Calculated properties

- orthorhombic MgBe2Se3 (Cmc21): DFT-HSE06 calculated energy gap 3.97 eV
- orthorhombic GdYSc2O6 (Pmc21): DFT-PBE calculated Eg (direct) 3.40 eV
- monoclinic Bi4Al3I13 (Cm): DFT-HSE06 calculated Eg (direct) 1.84 eV
- tetragonal ordered Cs0.5Li0.5Cl (I-4m2): r2SCAN+rVV10 formation energy -2.20 eV per atom
- Ba2NBr (R-3m): r2SCAN+rVV10 total magnetic moment per atom 0.00 Bohr magnetons per atom
- cubic HfIr (P213): DFT-r2SCAN total magnetic moment per atom 0.00 Bohr magnetons per atom
- orthorhombic Ta2VGe6 (C222): DFT-r2SCAN mass per unit volume 10.07 g/cc, decomposition energy ΔEd (compound minus competing phases) 66 meV/atom, atomization energy per atom 5.04 eV per atom, density of states at the Fermi energy 0.35 per eV per atom
- trigonal Zr(SO4)2 (zirconium sulphate) (P-3m1): r2SCAN+D4 formation energy -2.07 eV per atom; vs measured: Zr(SO4)2 (Pnma): formation enthalpy = -2217.1 kJ/mol (298 K)
- orthorhombic CaBeB2C (Pnma): DFT-r2SCAN calculated energy gap 0.00 eV
- La2NiPtO6 (P21/c): DFT-PBE average volume per atom 12.7 Å3/atom
- cubic Cs2KCuF6 (Fm-3m): DFT-r2SCAN formation energy -2.60 eV per atom
- monoclinic Li5Ni2SbO8 (C2/m): r2SCAN+U (remark: the magnetic order is undecided) total magnetic moment per atom 0.12 Bohr magnetons per atom
- trigonal WTe2 (tungsten telluride) (P-3m1): DFT-HSE06 calculated Eg (direct) 1.41 eV
- epsilon-iron(III) oxide-hydroxide (Pmn21): DFT-HSE06 calculated Eg (direct) 3.27 eV, mass per unit volume 4.44 g/cc; vs measured: FeO(OH) (goethite, Pnma): density = 4.37 g/cm³ (from specific gravity)
- tetragonal TiFe2As (I4/mmm): DFT-PBE total magnetic moment per atom 0.00 Bohr magnetons per atom
- cubic Mn2VGa (Fm-3m): DFT-r2SCAN mass per unit volume 6.91 g/cc, atomization energy per atom 3.80 eV per atom, density of states at the Fermi energy 0.49 per eV per atom
- TiVMo2O6 (R3): r2SCAN+U+rVV10 total magnetic moment per atom 0.30 Bohr magnetons per atom
- orthorhombic SbSI (antimony sulfide iodide) (P212121): DFT-r2SCAN average volume per atom 38.1 Å3/atom; vs measured: SbSI (Pnma): volume = 29.73 Å³/atom (diffraction)
- Sc2NiGe (Pmn21): DFT-PBE total magnetic moment per atom 0.00 Bohr magnetons per atom
- monoclinic Na5IO6 (C2/m): the learned potential PET-MAD relative energy ΔE of the lowest-energy competitor found (crystal = 0, energies and relaxed geometries from the same ML force field) 88 meV/atom
- tetragonal Ba2SeCl3 (I4/mmm): DFT-r2SCAN average volume per atom 33.0 Å3/atom
- hexagonal YMn6Sn4Ge2 (P6/mmm): DFT-r2SCAN maximum on-site magnetic moment 3.58 μB, abs(P(EF)) 51 %; vs measured: ordered moment = 2.19 μB (hexagonal, Ge on 2c, single crystal, for Mn, 1.5 K, single-crystal neutron diffraction)
- Cs2KNiF6 (I4/mmm): r2SCAN+U (remark: the magnetic order is undecided) maximum on-site magnetic moment 0.90 μB, volume magnetization μ0M 0.07 T, energy of the lowest non-ferromagnetic order relative to the ferromagnetic state 0.0 meV per magnetic atom
- orthorhombic Na2PtO2F2 (Pbam): DFT-r2SCAN formation energy -1.80 eV per atom
- CuMnVO4 (Cmcm): DFT-PBE total magnetic moment per atom 0.00 Bohr magnetons per atom
- tetragonal Tl2CdSnTe4 (I-42m): DFT-PBE average volume per atom 34.5 Å3/atom; vs measured: volume = 32.02 Å³/atom (175 K, diffraction)
- tetragonal CsRb2(BF4)F2 (P-4m2): DFT-r2SCAN mass per unit volume 3.26 g/cc, decomposition energy ΔEd (compound minus competing phases) 82 meV/atom, atomization energy per atom 4.36 eV per atom
- cubic VPt3 (Pm-3m), ISPIN = 1: DFT-PBE average volume per atom 15.0 Å3/atom; vs measured: VPt3 (Pm-3m): volume = 14.49 Å³/atom (diffraction)
- trigonal Ba3ThZr2O9 (P321): DFT-r2SCAN total magnetic moment per atom 0.00 Bohr magnetons per atom
- TcO(SO4)·H2O (P-1): DFT-r2SCAN maximum on-site magnetic moment 1.47 μB, energy of the lowest non-ferromagnetic order relative to the ferromagnetic state -176.8 meV per magnetic atom
- cubic Cs2CeGaI6 (Fm-3m): r2SCAN+U mass per unit volume 4.12 g/cc, decomposition energy ΔEd (compound minus competing phases) 55 meV/atom
- Hf4OsIrGe2 (Amm2): DFT-r2SCAN average volume per atom 18.3 Å3/atom